Task: estimate the HSE06@PBE result for the (110) face of InP (d_slab = 10.4 Å).
Answer: calculated band gap 1.63 eV
In the lab, bulk InP (sphalerite, F-43m) shows a band gap of 1.35 eV (at Γ).

Task: estimate the PBEsol+D3 result for ZnCdAl4Se8 in C2, #5.
Answer: calculated band gap 2.30 eV

Q: What does HSE06 give for Pb2SSe in P3m1, #156?
A: The calculated band gap is 0.28 eV.
When PbS0.5Se0.5 (alloy, Fm-3m) is measured, the band gap is 0.33 eV (300 K).

Q: What does rVV10 give for a freestanding sheet of PbAs2Se2Te2 in R-3m, #166 (2L)?
A: The calculated band gap is 0.42 eV.

Q: What does PBEsol give for a film with its surfaces parallel to the (100) planes of WGeSi (roughly 8 Å in thickness, outermost Ge sites occupied by Ti)?
A: The calculated band gap is 0.00 eV.

Q: What does PBE give for the (11-20) face of MgPbSSe in R3m, #160 (d_slab = 6.1 Å)?
A: The calculated band gap is 0.79 eV.

Q: What does LDA (VWN) give for InSe in R3m, #160 (remark: doubtful: the gap is so narrow that the bands may be crossed or inverted)?
A: The calculated band gap is 0.12 eV.
As measured, it has a band gap of 1.32 eV (rhombohedral, indirect).

Q: What does LDA give for Pd5Ni in P-3m1, #164?
A: The calculated band gap is 0.00 eV.

Task: estimate the HSE06@PBE result for the (10-10) face of AlN (d_slab = 10.8 Å).
Answer: calculated band gap 3.88 eV
Experiment gives bulk AlN (wurtzite, P63mc) a band gap of 6.2 eV (298 K).

Q: What does r2SCAN give for MoO3 in Cmcm, #63?
A: The calculated band gap is 1.87 eV.
In experiments on MoO3 (orthorhombic alpha-MoO3, Pnma), the band gap is 3.2 eV.

Task: estimate the HSE06 result for Cs2Rb2WSeO6 in P3, #143.
Answer: calculated band gap 3.63 eV

Task: estimate the PBE result for a film with its surfaces parallel to the (010) planes of TiSi (roughly 7 Å in thickness, outermost Si sites occupied by C).
Answer: calculated band gap 0.00 eV

Q: What does PBE0@PBE give for GaAsP2 in Cm, #8?
A: The calculated band gap is 1.14 eV.

Q: What does r2SCAN give for Ti4CN3 in R-3m?
A: The calculated band gap is 0.00 eV.

Task: estimate the PBE result for Y4HfZrSi2O14 in Cm.
Answer: calculated band gap 4.85 eV

Task: estimate the HSE06@PBE result for the (11-20) surface of GeSi5 in P3m1 (7.7 Å film, hydrogen-capped).
Answer: calculated band gap 1.85 eV